{"formula": "rhombohedral AlBNAs", "sg": "R3m, #160", "xc": "PET-OMAD-S (machine-learned potential)", "lowest optical phonon at the zone centre (negative if imaginary) [cm⁻¹]": 151.8}
{"formula": "rhombohedral Pb6SnTe7", "sg": "R-3m, #166", "xc": "GGA-PBEsol", "remark": "doubtful", "electron effective mass [electron masses]": 0.12}
{"formula": "hexagonal Pt3B", "sg": "P6_322, #182", "xc": "PET-OMAD-S (machine-learned potential)", "bulk modulus [GPa]": 241}
{"formula": "Ca2AlF8", "sg": "C2/m", "case": "+4.5% shear strain between [100] and [010]", "xc": "GGA-PBEsol", "density of states within about 0.4 eV of the Fermi level [states/eV per atom]": 1.069, "energy relative to the unstrained cell [meV/atom]": 1.272, "shear stress [GPa]": 0.719}
{"formula": "Ti5Ta", "sg": "P-1", "xc": "r²SCAN", "formation energy [eV per atom]": 0.1}
{"formula": "tetragonal CsLiSe", "sg": "P4/nmm, #129", "xc": "PET-OMat-S+D3(BJ) (machine-learned potential)", "elastic constant C44 [GPa]": 13.55, "Poisson's ratio (Hill average)": 0.230, "longitudinal speed of sound in a polycrystal [km/s]": 3.051, "transverse speed of sound in a polycrystal [km/s]": 1.807, "elastic Debye temperature [K]": 196.3}
{"formula": "Ti2Sn", "sg": "P63/mmc", "case": "-1.5% biaxial strain in the (0001) plane", "xc": "r²SCAN", "lattice constant a [Å]": 4.659, "lattice constant c [Å]": 5.652, "density [g/cm³]": 6.704, "mean distance to the nearest neighbour [Å]": 2.735, "shortest distance from Ti to its first shell of neighbours [Å]": 2.690, "longest distance from Ti to its first shell of neighbours [Å]": 3.038, "experiment": "unstrained Ti2Sn (P63/mmc): a = 4.653, c = 5.7 Å (diffraction)"}
{"formula": "trigonal BaMgHg2Al2", "sg": "P-3m1, #164", "xc": "GGA-PBEsol", "volume [Å³ per atom]": 24}
{"formula": "cubic CaGeO3 perovskite", "xc": "HSE", "theoretical smallest direct gap [eV]": 3.850}
{"formula": "tetragonal AgAlTe2", "sg": "P-4m2, #115", "xc": "GGA-PBEsol", "bulk modulus [GPa]": 51}
{"formula": "K2InI5", "sg": "C2", "xc": "CAM-B3LYP+SOC", "bulk modulus [GPa]": 6}
{"formula": "rhombohedral In6AlN6Sb", "sg": "R3m, #160", "xc": "GGA-PBEsol", "formation energy [eV per atom]": -0.1}
{"formula": "orthorhombic SrAg2GaSn", "sg": "Imm2, #44", "xc": "PET-MAD-S 1.6 (machine-learned potential)", "lowest optical phonon at the zone centre (negative if imaginary) [cm⁻¹]": 58.15}
{"formula": "triclinic NbNi4Ga", "sg": "P-1, #2", "xc": "r²SCAN", "remark": "doubtful: the average over energy may be far from the value at the Fermi level itself, and can even change the other way", "density of states within about 0.4 eV of the Fermi level [states/eV per atom]": 0.654}
{"formula": "SrTiF5", "sg": "C2/c", "case": "at 4.5 GPa", "xc": "r²SCAN", "volume [Å³ per atom]": 13}
{"formula": "monoclinic In2BiSbS2", "sg": "Cm, #8", "xc": "B1WC", "remark": "doubtful: it includes the strain energy of another functional's geometry", "energy of mixing from InSbS and InBiS in the C2/m structure [meV/atom]": 0.381}
{"formula": "trigonal CsHgInF6", "sg": "P312, #149", "xc": "LDA", "volume [Å³ per atom]": 20}
{"formula": "Cd3HgSb4As4", "sg": "R3m", "case": "+4.5% biaxial strain in the (0001) plane", "xc": "HSE", "remark": "doubtful", "energy relative to the unstrained cell [meV/atom]": 21.57}
{"formula": "rhombohedral NaAgF6", "sg": "R-3, #148", "case": "uniaxially strained by -1% along [1-100]", "xc": "r²SCAN", "mean transverse strain [%]": 0.343}
{"formula": "ZrTaCoSi2", "sg": "F222", "xc": "MGGAC", "magnetic moment [μB per atom]": 0.4}
{"formula": "monoclinic Sr2Ca2Mg2AsP3", "sg": "Cm, #8", "xc": "BEEF-vdW", "theoretical band gap [eV]": 1.3}
{"formula": "monoclinic GaSeF", "sg": "P2_1/m, #11", "xc": "DD-RSH-CAM", "theoretical band gap [eV]": 4.5}
{"formula": "tetragonal ZnHfN2", "sg": "I-42d, #122", "xc": "r²SCAN", "electron effective mass [electron masses]": 0.61}
{"formula": "orthorhombic SrZn2O3", "sg": "Immm, #71", "case": "-3% (001) biaxial strain", "xc": "optB86b-vdW", "theoretical smallest direct gap [eV]": 2.018}
{"formula": "orthorhombic MnNi", "sg": "Cmmm, #65", "xc": "GGA-PBEsol", "remark": "doubtful", "magnetic moment [μB per atom]": 0.7}
{"formula": "Al3AsSb2", "sg": "Imm2", "xc": "PBE0", "theoretical smallest direct gap [eV]": 2.494}
{"formula": "cubic TaV3C4", "sg": "Pm-3m, #221", "xc": "r²SCAN", "formation energy [eV per atom]": -0.6}
{"formula": "Pt5SnSb", "sg": "P4/mmm", "xc": "PET-OMat-S (machine-learned potential)", "bulk modulus [GPa]": 171}
{"formula": "monoclinic La2YFe3Si6", "sg": "C2/m, #12", "xc": "r²SCAN", "volume [Å³ per atom]": 17}
{"formula": "triclinic ZnGa2STe2Se", "sg": "P1, #1", "xc": "GGA-PBEsol", "remark": "doubtful", "static dielectric constant": 12}
{"formula": "orthorhombic BaCaIrAgN", "sg": "Imma, #74", "xc": "HISS+SOC", "density of states within about 0.2 eV of the Fermi level [states/eV per atom]": 0.396}
{"formula": "monoclinic Ag2In2Se3S", "sg": "Pm, #6", "case": "uniaxially strained by -1% along [010]", "xc": "GGA-PBEsol", "lowest optical phonon at the zone centre (negative if imaginary) [cm⁻¹]": 19.83}